Computed values

* Ba3NiO4 [R-3c, No. 167], Zn_Ni center, 1 out of 4: HSE12s calculated largest energy gap near the Fermi level 3.781 eV, calculated gap between the highest occupied and lowest unoccupied levels 3.781 eV, total spin magnetic moment of the cell 6 μB, maximum local spin moment 1.656 μB
* BaCoO5Ta [C2/c, No. 15]: HSE06 calculated largest energy gap near the Fermi level 2.400 eV, calculated gap between the highest occupied and lowest unoccupied levels 2.400 eV, maximum local spin moment 3.037 μB
* ordered Ga0.375Al0.625P0.25As0.75 [R3m, No. 160], Mg_Al center (site 4 of 5), 1 out of 15: r²SCAN calculated largest energy gap near the Fermi level 1.341 eV, calculated gap between the highest occupied and lowest unoccupied levels 0.000 eV
* zinc-blende CdS [F-43m], Fe substituting for Cd, 1 in 16: HSE06 (remark: doubtful) calculated largest energy gap near the Fermi level 1.108 eV [observed: undoped CdS (zincblende, F-43m): band gap = 2.4 eV (300 K, direct)]
* BiBr5Sr4 [C2/m, No. 12]: r²SCAN calculated largest energy gap near the Fermi level 1.643 eV, calculated gap between the highest occupied and lowest unoccupied levels 1.643 eV
* As2S5 [C2/c, No. 15]: HSE06+D3(BJ) calculated largest energy gap near the Fermi level 2.204 eV, calculated gap between the highest occupied and lowest unoccupied levels 2.204 eV [observed: As2S5 (amorphous): optical gap = 2.2 eV (optical absorption edge)]
* Al2Se3TeZn [P1, No. 1]: RS-DDH calculated largest energy gap near the Fermi level 2.931 eV, calculated gap between the highest occupied and lowest unoccupied levels 2.931 eV
* ordered In0.75Ga0.25P [I212121, No. 24], neutral P_In center (site 2 of 3), 32-atom supercell: HSE06 calculated largest energy gap near the Fermi level 0.509 eV, calculated gap between the highest occupied and lowest unoccupied levels 0.000 eV, maximum local spin moment 0.035 μB [observed: In0.75Ga0.25P (P63mc): band gap = 1.6 eV (nanostructure, 10 K, photoluminescence assigned to band-to-band emission)]
* O4Rb2U [I4/mmm, No. 139], neutral Rb_i center, 35-atom supercell: r²SCAN calculated largest energy gap near the Fermi level 2.025 eV, calculated gap between the highest occupied and lowest unoccupied levels 0.000 eV
* ordered Cd0.6Hg0.4Se [Cm, No. 8], neutral Va_Se center (site 3 of 3), 30-atom supercell: LDA calculated largest energy gap near the Fermi level 0.629 eV, calculated gap between the highest occupied and lowest unoccupied levels 0.629 eV
* Co3Si7 [Im-3m]: HSE06 calculated largest energy gap near the Fermi level 0.478 eV, calculated gap between the highest occupied and lowest unoccupied levels 0.478 eV
* BaUO4 [Pbcm], neutral O vacancy (site 2 of 3), 24-atom cell: HSE06 (remark: doubtful) calculated largest energy gap near the Fermi level 1.540 eV